Computed values

NbMnCs2Se4 (Fddd) by r²SCAN+rVV10 -> atomic volume 34 Å^3/atom
Ti13Se24 (P-1) by r²SCAN -> average atomic basin volume of titanium from Bader analysis 9.7 Å³, average atomic basin volume of selenium from Bader analysis 28.8 Å³
Sr3CoMn2O9 (C2/m) by r²SCAN -> site-averaged Co spin moment (incl. induced contributions) 4.52 μB, site-averaged Mn spin moment (incl. induced contributions) 3.22 μB
Ni3ScB2 (Imma) by r²SCAN -> elastic modulus c11 454 GPa, elastic modulus c12 97.4 GPa, elastic modulus c13 142 GPa, elastic modulus c22 383 GPa, elastic modulus c23 146 GPa, elastic modulus c33 377 GPa
Bi2Mg2Ba3Sb2 (C2/m) by r²SCAN+rVV10 -> σ_abs/V for a small spherical nanoparticle in water at λ = 400–700 nm 7.3 μm²/μm³, σ_abs/V for a small spherical nanoparticle in water at λ = 700–1350 nm 1.0 μm²/μm³
InSrGe (P63/mmc) by r²SCAN -> avg. Im ε_inter for λ from 800 to 2500 nm 16
SrIrSi3 (I4mm) by r²SCAN -> calculated band gap 0.0 eV
Mn2ZnO4 (I41/amd) by r²SCAN+U -> bulk modulus K 157 GPa [experiment: bulk modulus = 197 GPa (powder, high-pressure X-ray diffraction)]
Sn3Mo4Ti2C3 (C2/c) by r²SCAN -> ΔEf -0.3 eV atom⁻¹
β-BeO by r²SCAN -> average atomic basin volume of beryllium from Bader analysis 1.4 Å³, average atomic basin volume of oxygen from Bader analysis 12.9 Å³
Ga2GeBr8 (C2/m) by HSE06 -> calculated band gap 3.6 eV
IrMn4Zr5 (P4/mmm) by r²SCAN -> interband contribution to ε2 at 0.5 eV 64, interband contribution to ε2 at 0.75 eV 43, interband contribution to ε2 at 1 eV 34, interband contribution to ε2 at 1.25 eV 31, interband contribution to ε2 at 1.5 eV 35, interband contribution to ε2 at 2 eV 30
ordered Mg0.7Zn0.3 (C2/m) by r²SCAN -> Zn 3d electron count per atom (filled states) 10, occupied Zn 3d band center relative to the Fermi level -7.60 eV
Pt3RhGe4 (Pm) by r²SCAN -> elastic modulus c46 -2.3 GPa
H2SeBr6 (C2/c) by r²SCAN+rVV10 shifted to the HSE06 gap -> threshold energy for direct absorption of 1 per micrometer 3.11 eV, calculated absorption onset relative to the band gap 0.11 eV, threshold energy for direct absorption of 10 per micrometer 3.19 eV, α at 589 nm (direct transitions only) 0.00 per μm, photovoltaic efficiency limit of a 0.5 μm film from direct optical transitions 3.3 %
AuNiAs2 (P-3m1) by r²SCAN -> nickel electric field gradient (Vzz) -1.56 ×10²¹ V/m², Ni-site field-gradient asymmetry parameter 0.00, magnitude of the Ni quadrupole coupling constant 6.10 MHz, highest zero-field quadrupole resonance frequency of the Ni nuclei 3.05 MHz, arsenic electric field gradient (Vzz) 3.74 ×10²¹ V/m², As-site field-gradient asymmetry parameter 0.00
EuNaFr2F6 (Fm-3m) by r²SCAN -> site-projected magnetic moment of Eu 5.88 μB
CsFe(SO4)2 (P-3) by r²SCAN+U -> elastic modulus c11 73.9 GPa, elastic modulus c12 7.3 GPa, elastic modulus c13 18.0 GPa, elastic modulus c33 36.0 GPa, elastic modulus c44 21.3 GPa, elastic modulus c14 -2.9 GPa
WVB2 (Amm2) by r²SCAN -> vanadium 3d density of states at the Fermi energy per eV per vanadium atom 0.98, tungsten 5d density of states at the Fermi energy per eV per tungsten atom 0.51, boron 2p density of states at the Fermi energy per eV per boron atom 0.076
Cu6TaNbTe8 (P-4m2) by r²SCAN+rVV10 shifted to the HSE06 gap -> calculated absorption onset relative to the band gap 0.58 eV, threshold energy for direct absorption of 10 per micrometer 2.36 eV, α at 589 nm (direct transitions only) 0.31 per μm, photovoltaic efficiency limit of a 0.5 μm film from direct optical transitions 14.0 %
melilite-type Be2La2GeO7 by r²SCAN shifted to the HSE06 gap -> RI (long-wavelength limit) 1.86, optical dielectric constant 3.46, 589 nm refractive index 1.89, long-wavelength Δn 0.035, birefringence at a wavelength of 589 nm 0.037, reciprocal dispersive power 52
Zn3Y3Si2 (Cmcm) by r²SCAN -> unscreened Drude plasma energy 2.85 eV, minimum principal-axis bare plasma energy ħω_p,min 2.26 eV, lowest volume plasmon energy Ep 14.22 eV, αs (opaque sample) 49 %, T_vis of a 10 nm film 30 %, energy width ΔE of the hyperbolic window 0.00 eV
InZnY2 (Fm-3m) by r²SCAN -> In 5p electron count per atom (filled states) 2.7, occupied In 5p band center relative to the Fermi level -1.93 eV
Sn4In4Sr (P42/nmc) by r²SCAN -> intraband plasma frequency 2.37 eV, root mean square (RMS) electron velocity on the Fermi surface 5.94 ×10⁵ m/s, bulk resistivity × electron mean free path 57.6 ×10⁻¹⁶ Ω m², minimum plasma frequency 2.05 eV, largest intraband plasma frequency 2.90 eV, ρ × λ (best axis) 43.2 ×10⁻¹⁶ Ω m²